DFT results

When SrCuPF [P4/nmm] is calculated with DFT (PBEsol), the average volume per atom is 16.6 Å3/atom.

We ran DFT (r2SCAN) on hexagonal GaInO3 and found that its average volume per atom is 11.5 Å3/atom. Measurements on it find a volume of 11.42 Å³/atom (diffraction).

We ran hybrid DFT (HSE06) on Hf2NaN3 [#139] and found that its average volume per atom is 14.9 Å3/atom.

We ran DFT (r2SCAN) on TcRe2Si2 [#139] and found that its average volume per atom is 13.2 Å3/atom.

When RbSnSiH [P3m1] is calculated with hybrid DFT (HSE06), the average volume per atom is 26.1 Å3/atom.

When sodium metaborate [#167] is calculated with DFT (r2SCAN), the average volume per atom is 17.4 Å3/atom.

We ran hybrid DFT (HSE06) on CaIrO3-type calcium titanium oxide and found that its average volume per atom is 10.9 Å3/atom. Experiment gives CaTiO3 (Pnma) a volume of 11.18 Å³/atom (diffraction).

When WSI [F-43m] is calculated with DFT (r2SCAN), the average volume per atom is 23.7 Å3/atom.

We ran DFT (PBEsol) on ZnF3 [#140] and found that its average volume per atom is 13.4 Å3/atom.

When TlBa4NaN2 [#38] is calculated with r²SCAN+rVV10, the average volume per atom is 31.1 Å3/atom.

When Nb5N7 [#12] is calculated with DFT (r2SCAN), the average volume per atom is 11.6 Å3/atom.

We ran HSE06+D3 on C4H2N2S2 [P-1] and found that its average volume per atom is 13.4 Å3/atom.

We ran r²SCAN+rVV10 on IrY5Te4 [#166] and found that its average volume per atom is 28.1 Å3/atom.

When W2LuTbC3 [#8] is calculated with DFT (r2SCAN), the average volume per atom is 14.4 Å3/atom.

We ran r²SCAN+rVV10 on Rb2H2TeSe [#26] and found that its average volume per atom is 27.0 Å3/atom.

When SnMoTi2 [#225] is calculated with DFT (r2SCAN), the average volume per atom is 17.0 Å3/atom.

When AcNaS2 [#194] is calculated with DFT (r2SCAN), the average volume per atom is 28.4 Å3/atom.

We ran vdW-DF-cx on Zr3I4Br2 [Cm] and found that its average volume per atom is 28.3 Å3/atom.

We ran DFT (r2SCAN) on Cu2CdSiS4 [Pmn21] and found that its average volume per atom is 19.1 Å3/atom. Experiment gives Cu2CdSiS4 (Pmn21) a volume of 19.24 Å³/atom (diffraction).

When BiPtLi2 [#216] is calculated with DFT (r2SCAN), the average volume per atom is 17.2 Å3/atom.

When ordered TlI1.5Br0.5 [#123] is calculated with r²SCAN+rVV10, the average volume per atom is 40.0 Å3/atom.

When InAuDy [#189] is calculated with DFT (r2SCAN), the average volume per atom is 22.7 Å3/atom. Measurements on it find a volume of 22.18 Å³/atom (diffraction).

When O3-NaCoO2 [R-3m] is calculated with DFT (r2SCAN), the average volume per atom is 9.3 Å3/atom.

We ran DFT (r2SCAN) on Cd2Pt2Ba [#139] and found that its average volume per atom is 23.8 Å3/atom.